Computed values

DFT (PBE) run on OsNi₂Si (Fm3̄m) finished: lowest optical phonon at the zone centre (negative if imaginary) = 161.2 cm⁻¹
DFT (PBEsol) run on HfGeO₄ (Cmmm), (010) in-plane biaxial strain of -2.4% finished: volume = 10 Å³/atom [observed: unstrained HfGeO4 (I41/a): volume 10.34 Å³/atom (diffraction)]
DFT (PBEsol) run on NaCrO2 (R-3m) finished: mean Fermi velocity = 1.367 10⁵ m/s, largest spin moment on one atom = 2.854 μB
PW91 run on Sc₂InN₃ (P3̄m1) finished: formation energy = -1.4 eV/atom
DFT (PBEsol) run on ThPd₄Al₈ (I4/mmm), lattice parameters set to ThCu₄Al₈ values finished: density of states within about 0.4 eV of the Fermi level = 0.325 states/eV per atom, shear modulus (Hill average) = 86.38 GPa, Young's modulus (Hill average) = 222.2 GPa, elastic constant C11 = 303.4 GPa, elastic constant C12 = 96.55 GPa, elastic constant C13 = 100.1 GPa
DFT-LDA run on ordered Al₀.₅Ga₀.₅PSe₄ (C2) (remark: doubtful: it includes the strain energy of another functional's geometry) finished: formation energy = -0.2 eV/atom
MACE-MPA-0 (machine-learned potential) run on Zr₂N (P4₂/mnm) finished: formation energy = -1.3 eV/atom
PBE+D3(BJ) run on TiSnS4 (P3m1), -0.75% uniaxial strain along [11-20] (remark: doubtful) finished: hole mass (harmonic mean over directions) = 0.234 m_e